Calculated properties

crystal	symmetry	case	method	remark	result	experimental value
WReS4	P-6m2	-	r2SCAN+rVV10	doubtful: it includes the strain energy of another functional's geometry	formation energy per atom -0.7 eV/atom	-
VWMoS6	-	sheet, on the lattice of NbWMoS6	DFT-LDA	-	vacuum work function 6.1 eV	-
YGa2AlAs4	Pm	-	DFT (PBEsol)	-	calculated VBM–CBM gap 0.2 eV	-
YFe6Ga6	Immm	-	DFT (PBE)	-	density of states within about 0.4 eV of the Fermi energy 0.518 states/eV per atom; spin polarization near E_F -23.45 %; maximum local spin moment 1.913 μ_B	YFe6Ga6 (alloy, I4/mmm): ordered moment = 1.68 μB (for Fe, 15 K, neutron powder diffraction)
MoO3	-	ultrathin sheet	PBE0@PBE	-	calculated VBM–CBM gap 3.9 eV	-
Ga6AlInP8	Pm	+1.6% uniaxial strain along [010]	GFN1-xTB (tight binding)	-	average volume per atom 23 Å^3/atom	-
EuZnSiSe4	Ama2	-1% biaxial strain in the (010) plane	DFT-LDA	-	average volume per atom 23 Å^3/atom	-
Sr3BaHF7	Amm2	-	DFT (PBEsol)	doubtful	effective mass of electrons 1.73 m0	-
ordered Hf0.5Zr0.5N	P-6m2	-0.8% biaxial strain in the (0001) plane	DFT-LDA	doubtful	average v_F 4.946 10⁵ m/s	-
KLuF4	R-3m	-	DFT (PBEsol)	-	elastic stiffness constant C44 32.27 GPa; isotropic Poisson ratio (VRH) 0.274; longitudinal wave velocity of the polycrystalline aggregate 4.381 km/s; polycrystalline transverse sound velocity 2.446 km/s; Debye temperature (elastic) 329.7 K	-
artroeite (H2PbAlO2F3)	-	+2.4% biaxial strain in the (001) plane	DFT (PBE)	-	average volume per atom 12 Å^3/atom	unstrained H2PbAlO2F3 (P-1): volume = 11.03 Å³/atom (diffraction)
ordered PbS0.2Se0.8	I4/mmm	-	DFT (PBEsol)	-	elastic stiffness constant C33 140.0 GPa; elastic stiffness constant C44 17.74 GPa; isotropic Poisson ratio (VRH) 0.265; longitudinal wave velocity of the polycrystalline aggregate 3.409 km/s; polycrystalline transverse sound velocity 1.929 km/s; Debye temperature (elastic) 210.6 K	-
Ag3BO3	R-3c	-0.75% biaxial strain in the (0001) plane	PET-OMAD-S (machine-learned potential)	doubtful: it relaxed to a cell whose proportions differ from the given one's by over 8%	strain energy 0.262 meV atom⁻¹; mean in-plane stress (negative in compression) -0.361 GPa	-
ordered PdIn0.5Al1.5	Fmm2	-	DFT (PBE)	-	density of states within about 0.2 eV of the Fermi energy 0.404 states/eV per atom	-
In2NI	R3m	-	PBE+D3(BJ)	-	formation energy per atom 0.1 eV/atom	-
ordered Ge0.6Si0.4	R3m	-	MACE-MPA-0 (machine-learned potential)	without LO-TO splitting	highest-frequency Γ mode without LO–TO splitting 389 cm-1	-